First-principles data

hybrid DFT (HSE06) gives La2MnO2 [I4/mmm, #139] (remark: not the ground state) a density of states N(E) averaged over approximately EF ± 0.2 eV of 0.307 states/eV per atom, a spin polarization near the Fermi level of 23.12 % and a largest on-site spin moment of 4.526 μB.
DFT-LDA predicts that AsBGaSb [Pmm2, #25] (3 GPa) has a density of states N(E) averaged over approximately EF ± 0.2 eV of 0.048 states/eV per atom.
hybrid DFT (HSE06) gives As4Li6LuY [C2/m, #12] (under biaxial strain of +1% in the (100) plane) a theoretical Eg of 0.65 eV.
rVV10 gives Nb2S2Se4Ta [P3m1, #156] (remark: without LO-TO splitting) a highest phonon wavenumber at q = 0 (without LO–TO splitting) of 354 cm⁻¹.
revM06 gives GeLa2MoO8 [I-4, #82] (under biaxial strain of +1.6% in the (001) plane) a theoretical Eg of 6.05 eV.
r²SCAN-L predicts that Al2BaHg2Mg [P-3m1, #164] has a ΔHf of -0.22 eV per atom.
rVV10 predicts that bismuth selenide bromide [P6_3mc, #186] (under biaxial strain of +0.75% in the (0001) plane) has an elastic strain energy of 0.660 meV atom⁻¹ and a mean in-plane stress σ∥ (positive = tensile) of 0.433 GPa.
hybrid DFT (HSE06) predicts that Ag3Si2Sr [P6/mmm, #191] has a density of states N(E) averaged over approximately EF ± 0.2 eV of 0.437 states/eV per atom.
DFT (r2SCAN) predicts that ordered Cd0.75Zn0.25Te0.5S0.5 [Pmm2, #25] has a hole effective mass mh* harmonically averaged over directions of 0.260 m₀, a highest Γ-point phonon frequency of the simulation cell of 275.9 cm⁻¹ and an alloy formation enthalpy from the Pmm2 parent compounds Cd3ZnS4 and Cd3ZnTe4 of 40.86 meV atom⁻¹.
DFT (PBEsol) predicts that ordered Mg0.5Cd0.5S [P4/mmm, #123] (remark: without LO-TO splitting) has a highest phonon wavenumber at q = 0 (without LO–TO splitting) of 274 cm⁻¹.
mBEEF predicts that TiRhAs [F-43m] has an atomic volume of 16.4 Å³/atom. In experiments on TiRhAs (Pnma), the volume is 14.88 Å³/atom (diffraction).
DFT-LDA gives GeO4PbZn [Pmc2_1, #26] a density of states N(E) averaged over approximately EF ± 0.4 eV of 0.173 states/eV per atom.
DFT-LDA gives O4Y2Zn [Fd-3m, #227] a hole effective mass mh* harmonically averaged over directions of 1.017 m₀.
DFT (r2SCAN) gives bismite (bismuth sesquioxide) (under biaxial strain of +1.6% in the (001) plane) a softest optical mode frequency at q = 0 (negative if unstable) of 34.94 cm⁻¹, a direction-averaged optical dielectric constant of 5.779 and an isotropically averaged refractive index n(λ → ∞) of 2.404. Measurements on unstrained Bi2O3 (monoclinic, P21/c) find a refractive index of 2.45 (at 589 nm, only one index listed).
OFR2 gives Ti4NiPd [Cmmm] a density of states N(E) averaged over approximately EF ± 0.2 eV of 0.658 states/eV per atom.
DFT (PBEsol) gives Cl8HfTh [I-4m2, #119] a theoretical minimum direct band gap of 3.291 eV.
MACE-MPA-0 (machine-learned potential) predicts that L12 MnPt3 (under biaxial strain of +2% in the (111) plane) (remark: without LO-TO splitting) has a highest phonon wavenumber at q = 0 (without LO–TO splitting) of 188 cm⁻¹.
DFT (r2SCAN) predicts that HfN3NbV [P312, #149] has a net magnetization of 0.17 μB per atom.
LAK gives ordered Mg0.5Hg0.25Zn0.25S [R3m, #160] a theoretical Eg of 1.82 eV.
DFT (r2SCAN) predicts that AsSc4Se3 [Cmmm, #65] (under biaxial strain of +2% in the (001) plane) has a lattice constant a of 7.911 Å, a length of lattice vector b of 11.17 Å, a cell parameter along the c axis of 3.805 Å, a density ρ of 4.857 g/cm3, an average nearest-neighbour interatomic distance of 2.710 Å and a distance from selenium to the closest atom in its first coordination shell of 2.747 Å.
DFT (PBEsol) predicts that Au2CuPt3 [P-3m1, #164] (remark: without LO-TO splitting) has a highest phonon wavenumber at q = 0 (without LO–TO splitting) of 245 cm⁻¹.
DFT (r2SCAN) predicts that barium zinc oxide [P3_121, #152] (uniaxial strain ∥ [1-100]: -3%, transverse dimensions constant) (remark: without LO-TO splitting) has a highest phonon wavenumber at q = 0 (without LO–TO splitting) of 661 cm⁻¹.
hybrid DFT (HSE06) gives CaO [P63/mmc] a theoretical Eg of 4.42 eV. When CaO (Fm-3m) is measured, the band gap is 6.9 eV (direct, from optical data).
DFT (r2SCAN) predicts that AgGa4AlTe8 [P-42m] has a softest optical mode frequency at q = 0 (negative if unstable) of 34.72 cm⁻¹.